* ZnAlB₄ [P6/mmm]: TM formation energy from the elements 0.04 eV per atom
* Ti₆ZnSb₂ [P6̄2m]: optB86b-vdW formation energy from the elements -0.37 eV per atom
* Mg2Y [I4/mmm]: SCAN+rVV10 formation energy from the elements -0.06 eV per atom [expt.: Mg2Y (P63/mmc): formation enthalpy = -36.01 kJ/mol (calorimetry)]
* CdCu [P-6m2]: DFT-HSE06 (remark: doubtful: it includes the strain energy of another functional's geometry) formation energy from the elements 0.09 eV per atom
* Ta₂MnVPt₄ [Cmmm]: DFT-HSE06 formation energy from the elements -0.74 eV per atom
* tetragonal WO3 [P4/ncc]: DFT-HSE06 formation energy from the elements -2.12 eV per atom [expt.: WO3 (P21/c): formation enthalpy = -843.4 kJ/mol]
* VB (vanadium monoboride) [I4₁/amd]: rSCAN formation energy from the elements -0.90 eV per atom [expt.: VB (Cmcm): formation enthalpy = -138.49 kJ/mol (298 K)]
* Hf4O2AsTe [P-6m2]: optB88-vdW formation energy from the elements -1.46 eV per atom